DFT results

With DFT (LDA), we obtain for AgCdI3 in C2/m a heat of formation of -0.70 eV/atom.

With DFT-r2SCAN, we obtain for Fe2Pd4CuPt in Cmmm a volume per atom of 14.1 Å³ per atom.

With DFT (LDA), we obtain for Si4GeSn3 in P2 a volume per atom of 24.8 Å³ per atom.

Calculations on HfV3P2 in I4mm with PET-OMAD-S (machine-learned potential) yield a volume per atom of 13.6 Å³ per atom.

Calculations on TiWZn4 in P4/mmm with DFT-HSE06 yield a N(E) within ~0.2 eV of E_F of 0.256 states/eV per atom, a Voigt–Reuss–Hill shear modulus of 59.15 GPa, a VRH-averaged elastic modulus E of 153.4 GPa, a c11 of 270.4 GPa, a c12 of 49.60 GPa and a c13 of 82.93 GPa.

Calculations on cubic BAs with AM05 yield a volume per atom of 13.6 Å³ per atom. Measurements on it find a volume of 13.63 Å³/atom (diffraction).

Calculations on ScYS3 in R3c with r²SCAN+D3(BJ)-ATM yield an ε_∞ (isotropic average) of 6.489, a directionally averaged long-wavelength refractive index of 2.547 and an optical anisotropy Δn (n_e − n_o) of -0.005.

Calculations on Hg4SiGe3Te4 in P3m1 (-2.25% (0001) biaxial strain) with DFT-r2SCAN yield a volume per atom of 28.0 Å³ per atom.

With HSE03+SOC, we obtain for YPd2P2 in P4/mmm a volume per atom of 16.5 Å³ per atom.

With r²SCAN+rVV10, we obtain for Ta2VCN2 in Ama2 a heat of formation of -0.96 eV/atom.

Calculations on Zn2OSe in P3m1 (at 1 GPa) with DFT-HSE06 yield a calculated band-gap energy of 0.00 eV.

Calculations on YVB4 in P6/mmm with RPA@r²SCAN yield a heat of formation of -0.69 eV/atom.

With LDA+SOC, we obtain for MnCoNiTl in F-43m (at the lattice parameters of MnCoNiSn) a N(E) within ~0.2 eV of E_F of 0.628 states/eV per atom, a maximum local spin moment of 3.271 Bohr magnetons and a highest atom-resolved orbital moment m_L in absolute value of 0.067 Bohr magnetons.

Calculations on BiSb3S4Te2 in Pm with HSE06+D3(BJ) yield a bulk modulus B_0 of 36 GPa.

Calculations on Mg2SiO4 in P-3m1 with DFT-r2SCAN yield a calculated band-gap energy of 5.64 eV. In experiments on Mg2SiO4 (forsterite, Pnma), the band gap is 8.7 eV (300 K, normal-incidence specular reflectance).

Calculations on ScAgSe2 in R3m (uniaxially strained by +3% along [0001]) with DFT-HSE06 yield a calculated band-gap energy of 1.63 eV.

Calculations on full-Heusler TiFe2Ge in Fm-3m with BEEF-vdW yield a lowest Γ-point phonon frequency excluding acoustic modes (imaginary reported as negative) of 237.5 1/cm.

Calculations on Cs2KCoH6 in Fm-3m with DFT-HSE06 yield a calculated lowest direct band-gap energy E_dir of 4.187 eV, a Voigt–Reuss–Hill shear modulus of 13.49 GPa, a VRH-averaged elastic modulus E of 33.93 GPa, a c11 of 36.25 GPa, a c12 of 16.82 GPa and a c44 of 16.81 GPa.

Calculations on Mg2ZnCd3S2Se4 in P1 with DFT-r2SCAN yield a calculated band-gap energy of 2.08 eV.

Calculations on Mg3Au2Ag in P4/mmm with BEEF-vdW yield a volume per atom of 18.7 Å³ per atom.

Calculations on CdZn4S3Te2 in R3m with WC yield a volume per atom of 24.2 Å³ per atom.

With GW (G0W0 from HSE06), we obtain for BaAu2SiTe3Se in P1 (uniaxially strained by +1.6% along [100]) a calculated lowest direct band-gap energy E_dir of 1.710 eV.

With TASK, we obtain for Ti2N2O in I4/mmm (remark: doubtful) a directional harmonic mean hole mass ⟨1/m_h*⟩⁻¹ of 0.515 m_0.

With DFT-HSE06, we obtain for TiCoPdGa in I-4m2 (at p = 4 GPa) a volume per atom of 13.1 Å³ per atom.

With DFT-PBEsol, we obtain for Zn4Hg2Se4TeS in Cm a heat of formation of -0.45 eV/atom.

With r²SCAN+SOC, we obtain for CdPtSn2O6 in Cmmm a N(E) within ~0.2 eV of E_F of 0.067 states/eV per atom.

Calculations on BaSr3Pt2I2 in Pm with WC (remark: doubtful: it includes the strain energy of another functional's geometry) yield an excess enthalpy over a mechanical mixture of P21/m Sr2PtI and P21/m Ba2PtI of 12.54 meV per atom.

Calculations on La4Se3O4 in Amm2 with r²SCAN+D3(BJ) yield a calculated band-gap energy of 1.66 eV. In experiments on La4Se3O4 (Amm2), the band gap is 1.89 eV (diffuse reflectance).

With WC, we obtain for Pd2Sn3 in P-3m1 a N(E) within ~0.2 eV of E_F of 0.456 states/eV per atom.

Calculations on chalcopyrite ZnSnP2 in I-42d (+1.6% uniaxial strain along [001], other dimensions held) with DFT-r2SCAN (remark: without LO-TO splitting) yield a top zone-centre optical mode of 348 1/cm.

Calculations on Cs2Ge2O3 in R-3m with DFT-PBEsol yield a θ_D from elastic constants of 244.6 K.

With DFT-r2SCAN, we obtain for BaSr3ZnAu in Pmm2 a calculated band-gap energy of 0.00 eV.